Task: estimate the DFT (PBEsol) result for hexagonal ordered Ti0.75Hf0.25 [P63/mmc, #194].
Answer: energy of formation 0.02 eV/atom

Task: estimate the DFT (PBE) result for trigonal PbSbCl [P3m1, #156].
Answer: calculated band gap 0.00 eV

Task: estimate the DFT (PBE) result for rhombohedral Si2CGe [R3m, #160] ([0001] axis strained uniaxially by +1%).
Answer: lattice constant a 3.426 Å, lattice constant c 18.13 Å, density 3.806 g/cm³, mean distance to the nearest neighbour 2.048 Å and shortest distance from Si to its first shell of neighbours 1.919 Å

Task: estimate the optB88-vdW result for hexagonal ordered Si0.5Sn0.5 [P63mc, #186] (remark: without LO-TO splitting).
Answer: top optical phonon 342 cm-1

Task: estimate the DFT-LDA result for TaMo3S8 [Imm2] (-0.75% biaxial strain in the (010) plane).
Answer: density of states within about 0.4 eV of the Fermi level 0.277 states/eV per atom

Task: estimate the PBE+U result for triclinic Co2SrGe2O8 [P1, #1].
Answer: net moment 0.61 μB/atom

Task: estimate the r2SCAN+D3(BJ)-ATM result for Al2NP [R3m] (+0.8% uniaxial strain along [1-100]).
Answer: calculated band gap 0.00 eV

Task: estimate the GFN1-xTB (tight binding) result for trigonal ordered Sn0.25Si0.625Ge0.125 [P3m1, #156] ([11-20] axis strained uniaxially by +1%).
Answer: volume 24.8 Å³/atom

Q: What does PET-MAD-S 1.6 (machine-learned potential) give for TiSi [Cmmm]?
A: The lowest optical phonon at the zone centre (negative if imaginary) is 157.1 cm⁻¹.

Q: What does DFT-LDA give for tetragonal AlCuPt2 [P4/mmm, #123] ([110] axis strained uniaxially by +3%) (remark: doubtful)?
A: The uniaxial stress, positive in tension is 6.706 GPa.

Q: What does DFT (PBE) give for Rb4PtPdF12 [R-3m] (on the lattice of Cs4PtPdF12)?
A: The calculated band gap is 1.63 eV.

In experiments on Te (P3121), the band gap is 0.34 eV (at 10 K, by optical absorption, on a single crystal).
Q: What does revPBE give for trigonal tellurium [P3121, #152]?
A: The calculated band gap is 0.34 eV.

Task: estimate the DFT (PBEsol) result for RuCu4Al10 [R-3m] (+1.6% biaxial strain in the (0001) plane).
Answer: volume 16.2 Å³/atom

Q: What does MACE-MPA-0+D3(BJ) (machine-learned potential) give for tetragonal InYN2 [P-4m2, #115]?
A: The shear modulus (Hill average) is 27.74 GPa, the Young's modulus (Hill average) is 76.37 GPa, the elastic constant C11 is 167.5 GPa, the elastic constant C12 is 58.69 GPa, the elastic constant C13 is 88.54 GPa and the elastic constant C33 is 121.8 GPa.

Measurements on unstrained ZrO2 (baddeleyite, P21/c) find a size of the birefringence of 0.07 (single crystal, at 589 nm). Measurements on unstrained ZrO2 (cubic, Fm-3m) find a refractive index of 2.15 (single crystal, at 589 nm). Measurements on unstrained ZrO2 (phase not stated) find an electronic permittivity of 4.8 (from refractive index squared).
Q: What does DFT-LDA give for anatase-type zirconium oxide [I41/amd, #141] ([001] axis strained uniaxially by -0.5%)?
A: The mean electronic relative permittivity is 4.477, the long-wavelength refractive index (mean over directions) is 2.116 and the birefringence (extraordinary less ordinary index) is -0.045.

Task: estimate the vdW-DF-cx result for tetragonal strontium lanthanum gallate [I4mm, #107] (+0.75% (110) biaxial strain) (remark: doubtful).
Answer: hole mass (harmonic mean over directions) 2.371 m_e

Task: estimate the SevenNet-l3i5 (machine-learned potential) result for In2GaAlO6 [R3] (-1.2% biaxial strain in the (0001) plane).
Answer: volume 11.1 Å³/atom

Task: estimate the PW91 result for Ir6TaGeSi [P-6].
Answer: density of states within about 0.2 eV of the Fermi level 0.707 states/eV per atom

Q: What does AM05 give for SrCd2P2 [P-3m1]?
A: The energy of formation is -0.59 eV/atom.

Task: estimate the DFT (PBEsol) result for rhombohedral Fe4Mn [R-3m, #166] (remark: doubtful).
Answer: energy of formation 0.05 eV/atom

Q: What does DFT (PBEsol) give for monoclinic TiLuSi2O7 [C2/c, #15]?
A: The largest spin moment on one atom is 0.884 μB.

Experimentally, Mg2Si (Fm-3m) has a shear modulus of 47.6 GPa (Voigt average from measured stiffnesses), a Young's modulus of 117.7 GPa, a C11 of 121 GPa, a C12 of 22 GPa (single crystal, 298 K, adiabatic), a C44 of 46.4 GPa (300 K) and a Poisson's ratio of 0.18.
Task: estimate the DFT (PBEsol) result for antifluorite magnesium silicide.
Answer: shear modulus (Hill average) 46.25 GPa, Young's modulus (Hill average) 109.0 GPa, elastic constant C11 119.1 GPa, elastic constant C12 25.21 GPa, elastic constant C44 45.80 GPa and Poisson's ratio (Hill average) 0.178

Q: What does DFT-LDA give for tetragonal ordered Nb0.5Ta0.5Ge [P4/mmm, #123]?
A: The density of states within about 0.2 eV of the Fermi level is 0.713 states/eV per atom, the mean Fermi velocity is 4.891 10⁵ m/s, the shear modulus (Hill average) is 65.16 GPa, the Young's modulus (Hill average) is 172.9 GPa, the elastic constant C11 is 253.7 GPa and the elastic constant C12 is 199.7 GPa.

Task: estimate the DFT (PBEsol) result for rhombohedral ordered Ga0.75Al0.25P0.75As0.25 [R3m, #160] (-4.5% (11-20) biaxial strain).
Answer: volume 19.6 Å³/atom

Measurements on unstrained TiS2 (P-3m1) find a volume of 19.14 Å³/atom (diffraction).
Q: What does r2SCAN+rVV10 give for trigonal titanium(IV) sulfide [P-3m1, #164] (+2.4% (0001) biaxial strain)?
A: The volume is 19.9 Å³/atom.

Q: What does DFT (PBE) give for Ge2O3 [P21/c]?
A: The volume is 11.4 Å³/atom.

Q: What does DFT (PBE) give for zinc(II) oxide ((0001)-plane biaxial strain: +1.5%, cell clamped out of plane)?
A: The energy relative to the unstrained cell is 4.763 meV/atom and the mean in-plane stress, positive in tension is 4.126 GPa.

When AgIn0.5Ga0.5Te2 (alloy, I-42d) is measured, the band gap is 1.16 eV (film, 295 K, optical absorption edge).
Q: What does HSE06@PBE give for tetragonal ordered AgIn0.5Ga0.5Te2 [I-4, #82]?
A: The calculated smallest direct gap is 1.018 eV.

In experiments on SiC (phase not stated), the formation enthalpy is -15.2 kcal/mol, or -0.33 eV/atom.
Task: estimate the SCAN result for SiC [P63/mmc] (remark: doubtful: it includes the strain energy of another functional's geometry).
Answer: energy of formation 0.51 eV/atom

Task: estimate the PBEsol+D3(BJ) result for trigonal HgCdMgSe3 [P3m1, #156] (remark: doubtful: the gap is so narrow that the bands may be inverted).
Answer: hole mass (harmonic mean over directions) 0.094 m_e

Task: estimate the PET-MAD-S 1.6 (machine-learned potential) result for tetragonal WIn2O6 [P42/mnm, #136] (remark: without LO-TO splitting).
Answer: top optical phonon 849 cm-1

Q: What does DFT-LDA give for monoclinic ordered Cd0.25Zn0.75O [Cm, #8] (remark: doubtful: the gap is so narrow that the bands may be inverted)?
A: The mean electron mass is 0.07 m_e.